Calculated properties

Calculations on Nb3O6Zr (R-3) with HSE06 hybrid DFT yield a volume of 14 Å³/atom.
Calculations on Al2B2O7Sr (R-3c) with r2SCAN meta-GGA yield a volume of 14 Å³/atom. Measurements on it find a volume of 13.76 Å³/atom (diffraction).
With r2SCAN meta-GGA, we obtain for K5O (Pmmn) a volume of 53 Å³/atom.
Calculations on PtZn4 (I4/m) with r2SCAN meta-GGA yield a volume of 14 Å³/atom.
With HSE06 hybrid DFT, we obtain for CaCoO6Ti2 (P4_2/nmc) a volume of 10 Å³/atom.
Calculations on ScNi2Cu2Zn (Cmmm) with DFT (PBEsol) yield a volume of 13 Å³/atom.
Calculations on W2SiSe2S4 (P-3m1) with optB86b-vdW yield a volume of 19 Å³/atom.
Calculations on Ir2Ga3 (Pbcn) with r2SCAN meta-GGA yield a volume of 16 Å³/atom.
With r²SCAN+rVV10, we obtain for As2Rb2Ti (Ibam) a volume of 33 Å³/atom.
Calculations on O6RhSbTi (P4_2nm) with r2SCAN meta-GGA yield a volume of 11 Å³/atom.
Calculations on BC2ClF12OS (P1) with r²SCAN+D4 yield a volume of 15 Å³/atom.
Calculations on Cs2Hg3NiO6 (R-3) with r²SCAN+U yield a volume of 19 Å³/atom.
Calculations on B6Sc3Ta (Amm2) with r2SCAN meta-GGA yield a volume of 11 Å³/atom.
Calculations on N9S5Y14 (R-3m) with r2SCAN meta-GGA yield a volume of 17 Å³/atom.
Calculations on zinc-blende manganese(II) selenide (F-43m) with r2SCAN meta-GGA yield a volume of 25 Å³/atom. Experimentally, it has a volume of 24.64 Å³/atom (diffraction).
With vdW-DF3-opt2, we obtain for AlBa2 (C2/m) a volume of 45 Å³/atom.
Calculations on Si10Ta2W3 (I4/mmm) with r²SCAN+rVV10 yield a volume of 14 Å³/atom.
Calculations on BiCuSe5Sn3 (P3m1) with HSE06 hybrid DFT yield a volume of 26 Å³/atom.
Calculations on Al8Sb6SiTe (F-43m) with r2SCAN meta-GGA yield a volume of 29 Å³/atom.
Calculations on Ag2As4HgSe12Tl2Zn3 (P1) with r2SCAN meta-GGA yield a volume of 29 Å³/atom.
With HSE06+D3, we obtain for TaW5ReS22 (P1) a volume of 21 Å³/atom.
With r2SCAN meta-GGA, we obtain for AlBBe (P-6m2) a volume of 10 Å³/atom.
With HSE06 hybrid DFT, we obtain for HfO9Ta2Zr (C2/m) a volume of 14 Å³/atom.
With r²SCAN+U, we obtain for CuGdO2 (R-3m) a volume of 16 Å³/atom.